How well do first-principles methods describe BN (P63/mmc)?

Poisson's ratio
- expt.: 0.2 (hexagonal (h-BN))
- calculated, LDA: 0.233
- calculated, rVV10: 0.227
- calculated, GFN1-xTB (tight binding): 0.24

Young's modulus
- expt.: 85.5 GPa (hexagonal, ceramic, 298 K, hot-pressed, parallel to pressing direction)
- expt.: 84 GPa (hexagonal, ceramic, hot-pressed, parallel direction)
- calculated, LDA: 248.2 GPa
- calculated, GFN1-xTB (tight binding): 197.6 GPa
- calculated, rVV10: 220.6 GPa
- calculated, r²SCAN: 224 GPa

Formation energy
- expt.: -60.2 kcal/mol, or -1.31 eV/atom (formation enthalpy, hexagonal, 298 K, fluorine combustion calorimetry)
- expt.: -250 kJ/mol, or -1.3 eV/atom (formation enthalpy, 298 K, NIST-JANAF thermochemical tables)
- expt.: -254.4 kJ/mol, or -1.318 eV/atom (formation enthalpy, hexagonal, 298 K)
- expt.: -254 kJ/mol, or -1.32 eV/atom (formation enthalpy, hexagonal (graphite-like))
- calculated, LDA: -1.756 eV/atom
- calculated, HSE06: -1.335 eV/atom
- calculated, r²SCAN+D4: -1.39 eV/atom
- calculated, rVV10: -1.322 eV/atom
- calculated, the RPA on formation and cohesion (on PBEsol's orbitals): -1.26 eV/atom
- calculated, r²SCAN: -1.379 eV/atom
- calculated, the RPA on formation and cohesion (on r²SCAN's orbitals): -1.29 eV/atom
- calculated, r²SCAN+rVV10: -1.395 eV/atom
- calculated, HSE06+D3: -1.343 eV/atom

C33
- expt.: 35.6 GPa (hexagonal)
- expt.: 27 GPa (hexagonal layered, inelastic x-ray scattering)
- expt.: 32.4 GPa (hexagonal)
- expt.: 24.5 GPa (hexagonal layered, Brillouin scattering)
- calculated, rVV10: 36.16 GPa

Lattice constant c
- expt.: 6.66 Å (hexagonal, 300 K)
- calculated, rVV10: 6.691 Å

Static dielectric constant
- expt.: 4 (hexagonal, ceramic, 298 K, at 1 MHz)
- calculated, r²SCAN: 5

Band gap
- expt.: 5.96 eV (hexagonal, indirect)
- expt.: 5.97 eV (hexagonal, bulk)
- expt.: 6.0 eV (hexagonal, direct)
- expt.: 6.4 eV (hexagonal, approximate)
- calculated, LDA: 3.37 eV
- calculated, HSE06: 5.16 eV
- calculated, GW (G₀W₀@PBEsol): 5.23 eV
- calculated, GW (G₀W₀@PBE): 5.26 eV
- calculated, r²SCAN: 4.86 eV
- calculated, GGA-PBEsol: 3.52 eV
- calculated, optB88-vdW: 3.37 eV
- calculated, PBE0@PBE: 5.60 eV
- calculated, PBE0: 5.65 eV
- calculated, r²SCAN+rVV10: 3.97 eV
- calculated, GW (G₀W₀@r²SCAN): 5.61 eV
- calculated, GGA-PBE: 3.62 eV
- calculated, HSEsol: 4.82 eV
- calculated, an optimally tuned hybrid: 6.24 eV

C44
- expt.: 7.7 GPa (hexagonal layered, inelastic x-ray scattering)
- expt.: 6.2 GPa (hexagonal, Raman spectroscopy)
- expt.: 2.52 GPa (hexagonal, pyrolytic)
- calculated, rVV10: 2.97 GPa

Volume
- expt.: 9.04 Å³/atom (diffraction)
- calculated, HSE06: 10.84 Å³/atom
- calculated, r²SCAN+rVV10: 9.47 Å³/atom
- calculated, r²SCAN+D4: 9.56 Å³/atom
- calculated, optB88-vdW: 8.986 Å³/atom
- calculated, PBE+rVV10L: 9.366 Å³/atom
- calculated, HSE06+D3: 9.5 Å³/atom
- calculated, r²SCAN: 9.32 Å³/atom
- calculated, LDA: 8.633 Å³/atom
- calculated, GFN1-xTB (tight binding): 9.187 Å³/atom
- calculated, vdW-DF-cx: 8.822 Å³/atom
- calculated, rVV10: 9.168 Å³/atom

Lattice constant a
- expt.: 2.507 Å (hexagonal, h-BN, 297 K)
- expt.: 2.504 Å (hexagonal (h-BN))
- expt.: 2.5 Å (hexagonal)
- expt.: 2.51 Å (hexagonal, 293 K)
- calculated, rVV10: 2.516 Å